First-principles data

crystal, space group, case, functional, remark, result, observed
an O vacancy near the interface of amorphous SiO2 on amorphous InGaZnO4 (model 2), -, "2.1 Å into the amorphous InGaZnO4 from interface 2, at a site bonded to 1 Ga + 2 In + 1 Zn", HISS, one site in one model; one charge is only metastable; the glass itself may hold the carrier; not converged with the cell's size; a lower structure may be missing; the same calculation in HSE06 missed its lab check, thermodynamic transition level ε(+2/0) relative to the valence band maximum of amorphous InGaZnO₄ 4.12 eV, -
amorphous SiO₂ at a free-OH density of 1.4 nm⁻², -, "top Si atom (originally bonded to 4 O) carrying 3 HCOO (the surface has 3 H on its O atoms), 1.45 nm^2 surface supercell", r²SCAN+rVV10, "a state may be metastable; another bridge of the slab opens too; one patch of a glass that a learned potential made; the site is in a strained three-membered ring; the surface is metastable, as it has a lower form", net Bader charge on the Si atom 3.33 e; total ligand charge by Bader partitioning -2.52 e; displacement of the Si atom away from the surface 2.05 Å; bond length from the Si atom to its nearest bonded surface atom 1.58 Å; number of remaining Si–surface bonds 1, -
dissociation of adsorbed Al(N(CH₃)₂)F into Al(N(CH₃)₂)* and F* on Al-terminated γ-TiAl(110), -, -, r²SCAN+rVV10//rev-vdW-DF2, the same calculation in rev-vdW-DF2 missed its lab check; the slab's lower magnetic state isn't used, activation barrier relative to the adsorbed reactant 1.06 eV, -
"Y-doped layered hexagonal GaN (33.3% of cation sites, layers held flat)", -, "wz (0001) in-plane lattice, ε∥ = +1%, 1 SQS, Ga₃₂Y₁₆N₄₈", r2SCAN, not checked against measurements, relative energy (wurtzite film = 0) 288.9 meV per formula unit, -
rutile-type TiO₂ with 2 substitutional Ga on the Ti sublattice and 1 vacancy on the O sublattice per 8-formula-unit cell, -, "lowest-energy configuration found, (001) film under 0% biaxial strain, space group Cm, ideal rutile axes with a ≤ b, single domain at 0 K and constant strain", r²SCAN+rVV10 with PBEsol's Born charges and ε∞, this method missed its lab check; functionals disagree on whether it's polar; r2SCAN+rVV10 missed a lab check of how strain shifts anatase's soft mode; undoped rutile TiO2 comes out much too soft, "induced out-of-plane polarisation at a field of 1 MV/cm, in the softer sense 4.86 μC cm⁻²; energy-storage density W at 1 MV/cm normal to the film in the softer sense 2.43 J/cm³", -
clean Cu(110) surface, -, "inhibitor layer of butanethiol (bound by BuSH → C4H9S* + ½ H2), simulation cell cross-section 1.08 nm²", RPBE//r²SCAN+rVV10, r2SCAN+rVV10 missed its lab check on layers' densities and losses, coverage-dependent reaction energy per added molecule (0 to 0.9 molecules per nm²) -0.55 eV; coverage-dependent reaction energy per added molecule (0.9 to 1.9 molecules per nm²) -0.44 eV; coverage-dependent reaction energy per added molecule (1.9 to 2.8 molecules per nm²) -0.46 eV; coverage-dependent reaction energy per added molecule (2.8 to 3.7 molecules per nm²) -0.42 eV; coverage-dependent reaction energy per added molecule (3.7 to 4.6 molecules per nm²) -0.55 eV; coverage-dependent reaction energy per added molecule (4.6 to 5.6 molecules per nm²) 0.93 eV, -
Li-doped wurtzite ZnO with 8.33% cation substitution and compensating O vacancies on 4.17% of O sites, -, "zero external stress, random alloy modelled by one Zn₄₄Li₄O₄₆ SQS", r2SCAN, not checked against measurements, static k value perpendicular to the c-axis at fixed strain 8.36; clamped static relative permittivity along the c axis 9.25, -
a free-standing (011) film of 8 cation layers cut from polar orthorhombic (Pca21) Hf0.5Zr0.5O2, -, "polar axis c, Hf and Zr in alternate planes, with 2 H2O taken up on each face and 1 × (H⁺ taken off on the positive face and H⁺ added on the negative face) per 37 Å² cell", r²SCAN on r²SCAN+rVV10 geometries, "not checked against measurements; rough, as the bare film leaves this phase", "energy change per cell on H₂O uptake, relative to the bare film (negative if favourable) -5.243 eV", -
wurtzite AlN co-doped with Be (12.5% of cation sites) and Hf (12.5% of cation sites), -, "zero external stress, random alloy modelled by one Al₃₆Be₆Hf₆N₄₈ SQS", LDA, the same calculation in r2SCAN+rVV10 missed its lab check, ion-clamped dielectric constant perpendicular to c 5.06; optical dielectric constant along the c-axis 5.36, -
TaCl₄_ad on N-term. ε-TaN(101̄1), -, -, rev-vdW-DF2, this method missed its lab check on binding energies, "ΔG_ads (harmonic approximation, 200 °C, 10 Pa) -3.67 eV; ΔG_ads (harmonic approximation, 300 °C, 10 Pa) -3.37 eV; ΔG_ads (harmonic approximation, 400 °C, 10 Pa) -3.08 eV", -
"H-terminated Si(100)-(2×1), one H per dimer atom", -, "etch step (*O)(*Si)(*SiH)SiH + HCl(g) → (*O)(*Si)SiHCl + *SiH2 (HCl breaking the Si-Si dimer bond; O inserted in one of its back bonds), 1.18 nm^2 surface supercell", ωB97M-V//r²SCAN+rVV10, r2SCAN+rVV10 missed its lab check on barriers, forward activation barrier starting from the adsorbed reactant 1.73 eV; ETS relative to the separated reactants 1.44 eV; activation barrier in the reverse direction 2.82 eV, -
a free-standing (001) film of 6 cation layers cut from polar orthorhombic (Pca21) HfO2, -, "polar axis c, 1×2 cell, with 2 × (OH⁻ added on the positive face and H⁺ added on the negative face), doped with 1 Ce for Hf per 52 Å² cell, dopants in the outermost cation layer at the polarization's negative face", r²SCAN+rVV10, this method missed its lab check; includes a lasting rearrangement of the host with the dopants in the middle, segregation energy from the film's middle (negative if favorable) -1.075 eV per Ce, -
am-Al₂O₃ with a surface OH concentration of 7.2 per nm², -, "S atom (bonded to 3 O and C) of intact adsorbed MeSO3H, adsorption density 0.90 nm⁻²", HSE06 ΔSCF on r²SCAN+rVV10 geometries, "not checked against measurements; one small patch, and a learned potential made the glass; the surface is metastable, as it has a lower form; at best metastable, as a reacted form is lower", ΔBE(S 2p3/2) vs. S bonded to 3 O and C in CH3SO3H(g) -0.50 eV, -
clean Ru(0001) surface, -, "surface Ru atom (bonded to 9 Ru, and to C of the adsorbate; 0.1 Å above the adsorbate-free surface's top heavy atom; one of 2 alike) beside intact adsorbed CH2, adsorption density 0.99 nm⁻²", r²SCAN on r²SCAN+rVV10 geometries, -, Ru Bader charge (ground state) 0.10 e; q_Bader(Ru) with the core hole (hole charge included) -0.21 e, -
gas-phase reaction Al(CH3CH(CH2)CH3)2(dmap) → Al(dmap) + CH3CH(CH3)CH2CH2CH(CH3)CH3, -, dmap: 1-dimethylamino-2-propoxide, r²SCAN-D4//PBE0-D3(BJ), not checked against measurements, reaction enthalpy at 298 K 157.9 kJ/mol, -
amorphous Ga2O3, -, "O atom (bonded to 3 Ga; 2.88 Å from the defect) at an O vacancy holding one H (charge +1; as H on metal; the missing O was bonded to 3 Ga; nearest metals Ga at 1.7 Å, Ga at 1.9 Å, Ga at 2.1 Å, Ga at 3.3 Å and Ga at 3.4 Å)", HSE06 on r²SCAN geometries, such values missed their lab check; a learned potential made the glass, ¹⁷O quadrupole coupling constant (C_Q) 4.93 MHz, -
second transition state in the aqueous cleavage of the Si-N bond of Si(NH2)3-NH2 (a cluster model of silicon nitride) by F⁻ with NH4⁺, -, "3 further explicit waters, etchant at 1 mol/L, its parts already together, associative path; at this point: Si-N breaks", B3LYP-D4/C-PCM, -, d(Si–N) for the bond to the leaving group 2.791 Å; magnitude of the unstable-mode frequency 79 cm-1, -
Langmuir–Hinshelwood step H₂* + Br* → HBr* + H* on Si-terminated tetragonal WSi₂(112), -, -, rev-vdW-DF2, not checked against measurements, reaction energy for separately adsorbed reactants and products 0.79 eV, -
P2O5-SiO2 glass with an atomic ratio Si:P of 8:1 (model composition Si₃₂P₄O₇₄), -, "one Xe atom, at the bottleneck of one simulation cell, centered 2.83 Å from the nearest atom of the unperturbed glass, shortest guest–host contact Xe···O 3.06 Å", r²SCAN+rVV10, the glass is a bond-switching model; bonds of the glass change; the gas only turns or shifts at the saddle; counted from a lower form of the glass, "hopping distance for the barrier crossing 0.1 Å; largest net host-atom displacement for the hop across the barrier 2.3 Å; hopping barrier for that one jump from its shallower minimum, using coarser settings 0.82 eV; ΔE‡ for that one hop from the deeper to the shallower site (coarser settings) 0.98 eV", -
the reaction WOCl4* + B* → WOCl3* + BCl* on W(110), -, -, rev-vdW-DF2, "the barrier may be far too high, as the path may not begin at the reactant's lowest pose", "W-Cl bond length in the transition state (breaking bond) 2.77 Å; Cl-B bond length in the transition state (forming bond) 2.27 Å; rigid-slab imaginary frequency at the first-order saddle point, given as a positive number 208 cm-1; q_Bader(ads) at the TS -2.36 e; ΔZPE‡ (forward) -0.02 eV", -
amorphous ternary oxide containing indium and zinc in a mole ratio of 1 to 1, -, "In atom (bonded to 6 O at 2.16 to 2.38 Å), undefected host, quenched structure no. 3", r2SCAN, "such values missed their lab check, which had only other elements; a learned potential made the glass", ¹¹⁵In nuclear quadrupole coupling constant (C_Q) -145 MHz; electric field gradient asymmetry parameter 0.85, -
"Cl atom transfer from adsorbed SiCl₂CH₃ to the Si-terminated NiSi₂(111) surface, leaving SiClCH₃*", -, -, r²SCAN+rVV10//rev-vdW-DF2, the same calculation in rev-vdW-DF2 missed its lab check, activation barrier relative to the adsorbed reactant 1.01 eV, -
RuTi, Pm-3m, -, PBEsol on r²SCAN geometries, -, formation energy per atom -0.8 eV per atom, formation enthalpy -154 kJ/mol (by calorimetry)
MoOI₂/Mo₃Si(110) (Si-terminated), -, -, optB88-vdW//rev-vdW-DF2, the same calculation in rev-vdW-DF2 missed its lab check on binding energies, "ΔG_ads (harmonic approximation, 200 °C, 10 Pa) -3.06 eV; ΔG_ads (harmonic approximation, 300 °C, 10 Pa) -2.75 eV; ΔG_ads (harmonic approximation, 400 °C, 10 Pa) -2.44 eV", -
Mo-substitutional Mn in freestanding ML 2H-MoSe₂, -, -, rev-vdW-DF2, its spin or shape changed in this method; not checked against measurements, formation energy when neutral (from α-Mn and bcc Mo) 1.61 eV, -
Sn adatom on free-standing 1L 1H-MoS₂ with a MoS6 nanopore (one Mo and all six S bonded to it absent), -, -, r²SCAN+rVV10, "not checked against measurements; the empty opening is metastable; the atom falls into the opening, which then holds it; leaving the opening costs more", cross-layer diffusion barrier starting at the landing site 0.00 eV, -
chlorination of AlH(CH₃)₂* to AlH(CH₃)₂Cl* by adsorbed scandocene chloride leaving Cp2Sc* on the Al/Sc-terminated (111) face of Al₃Sc, -, -, harmonic transition-state theory on RPBE//rev-vdW-DF2, "the path may rise further; only an estimate, as no saddle converged; further bonds break past the saddle", "log10 of the forward rate constant in s⁻¹ at 200 °C, per site at unit coverages 1.3; log10 of the forward rate constant in s⁻¹ at 300 °C, per site at unit coverages 3.3; log10 of the forward rate constant in s⁻¹ at 400 °C, per site at unit coverages 4.7; log10 of the reverse rate coefficient in s⁻¹ per surface site at 300 °C, for unit coverages of the reacting species 7.3", -
GaAs, #216, "yttrium on a gallium site at a coherent twin boundary (CTB) on (111), rotational twin, 0 charge state, energy at its bulk site set to zero", PBEsol on rescaled r²SCAN geometries (VASP), not checked against measurements, relative energy of the site in a hexagonally stacked layer 1.2 Å from the fault centre towards the anion-terminated face -0.080 eV; site energy at 2.0 Å from the fault center toward the cation face (cubic stacking) -0.112 eV, -
second transition state in the aqueous oxidation of the Si-Si bond of Si(GeH3)(SiH3)(OH)-SiH3 (a cluster model of SiGe) by HO2⁻, -, "3 further explicit waters, etchant at 1 mol/L, multistep oxidation; at this point: Si-O forms, Si-Si breaks, O-O breaks and H transfer", B3LYP-D4/C-PCM, -, distance between the central Si and the leaving Si 2.497 Å; magnitude of the unstable-mode frequency 366 cm-1, -
gas-phase DEA reaction TiF₄(AsH₃) + e⁻ → TiF₃(AsH₃)⁻ + F, -, -, r²SCAN-D4//ωB97X-D3(BJ), not checked against measurements, 0 K thermochemical threshold energy 5.00 eV, -
"aqueous conversion of [Hf(C3H4O3)(OH)2(H2O)3] (pentagonal bipyramidal, singlet, ligand bound by 1 alcohol O and 1 carboxyl O) to [Hf(C3H5O3)(OH)3(H2O)] (octahedral, singlet, ligand bound by 1 alcohol OH and 1 carboxyl O, protonated at coordinated alcohol O)", -, "balanced by liquid water; ligand, in any protonation state: L-lactate", r²SCAN-D4/SMD//B3LYP-D4 with no outer waters, not checked against measurements, ΔG°(25 °C) -13.9 kJ/mol, -
wurtzite GaN, -, (0001) film at -1% biaxial strain, PBEsol, not checked against measurements, static k value perpendicular to the c-axis at fixed strain 9.82; clamped static relative permittivity along the c axis 11.04, -